DFT results

[HSE06] orthorhombic Rb2LiAsO4 (#36): calculated largest energy gap near the Fermi level = 5.608 eV, calculated HOMO-LUMO energy gap ΔEHL = 5.608 eV
[r2SCAN] monoclinic InAl2As3 (#9): calculated largest energy gap near the Fermi level = 1.699 eV, calculated HOMO-LUMO energy gap ΔEHL = 1.699 eV
[DSH] hexagonal InGaO3, boron on the gallium site, 1 in 6 (remark: doubtful): calculated largest energy gap near the Fermi level = 3.684 eV; vs measured: undoped InGaO3 (β-Ga2O3 type, C2/m): band gap = 3.3 eV (approximate)
[HSE06] In5AlP4Sb2 (Pmm2), neutral Sb-on-In antisite (next to 2 P and 2 Sb), 24-atom cell: calculated largest energy gap near the Fermi level = 0.222 eV, calculated HOMO-LUMO energy gap ΔEHL = 0.222 eV, total spin magnetic moment of the cell = 0.000 Bohr magnetons, largest atomic spin magnetic moment = 0.000 Bohr magnetons
[HISS] GaAl6P6As (R3m), neutral As-on-P antisite (site 6 of 6), 42-atom cell: calculated largest energy gap near the Fermi level = 2.351 eV, calculated HOMO-LUMO energy gap ΔEHL = 2.351 eV
[HSE12s] monoclinic Cu2HgSiS3Te (#8): calculated largest energy gap near the Fermi level = 1.363 eV, calculated HOMO-LUMO energy gap ΔEHL = 1.363 eV
[r2SCANh] Tl3In2I5 (C2/m), Cd substituting for In, 1 in 6 (remark: doubtful): calculated largest energy gap near the Fermi level = 0.976 eV
[r2SCAN] monoclinic ordered MgSnP0.5As1.5 (#5), sulfur on the phosphorus site, 1 in 4: calculated largest energy gap near the Fermi level = 0.934 eV, calculated HOMO-LUMO energy gap ΔEHL = 0.000 eV
[HSE06+D3(BJ)] black phosphorus (P), substitutional nitrogen, 1 in 24: calculated largest energy gap near the Fermi level = 0.565 eV, calculated HOMO-LUMO energy gap ΔEHL = 0.565 eV; vs measured: undoped P (black, Cmce): band gap = 0.34 eV (298 K, thermal gap)
[r2SCAN] V2AgO6 (P-1), neutral Ag vacancy, 36-atom cell: calculated largest energy gap near the Fermi level = 1.333 eV, calculated HOMO-LUMO energy gap ΔEHL = 0.000 eV
[DD-PBE0] RbAgC2 (P4/mmm), Cs substituting for Rb, 1 in 8: calculated largest energy gap near the Fermi level = 4.738 eV, calculated HOMO-LUMO energy gap ΔEHL = 4.738 eV
[LDA] monoclinic Cd2ZnTe3 (#9), silver on the cadmium site (site 1 of 2), 1 in 12: calculated largest energy gap near the Fermi level = 0.631 eV, calculated HOMO-LUMO energy gap ΔEHL = 0.000 eV
[M06-HF] hexagonal BaSi4O9 (#188), selenium on the silicon site (6-fold site), 1 in 8: calculated largest energy gap near the Fermi level = 10.15 eV, calculated HOMO-LUMO energy gap ΔEHL = 10.15 eV
[B3LYP] orthorhombic AgInSSe (#24), thallium on the indium site, 1 in 8: calculated largest energy gap near the Fermi level = 1.241 eV, calculated HOMO-LUMO energy gap ΔEHL = 1.241 eV
[r2SCAN] monoclinic ordered Ga0.4Al0.6N (#12), neutral vacancy on the aluminum sublattice (site 2 of 2), 40-atom cell: calculated largest energy gap near the Fermi level = 3.143 eV, calculated HOMO-LUMO energy gap ΔEHL = 0.000 eV; vs measured: Ga0.4Al0.6N (alloy, wurtzite, P63mc): band gap = 4.72 eV (film, 295 K, optical transmission)
[r2SCAN+rVV10] rhombohedral barium bismuthate (#148), zinc on the bismuth site (site 2 of 2), 1 in 6: calculated largest energy gap near the Fermi level = 0.616 eV, calculated HOMO-LUMO energy gap ΔEHL = 0.000 eV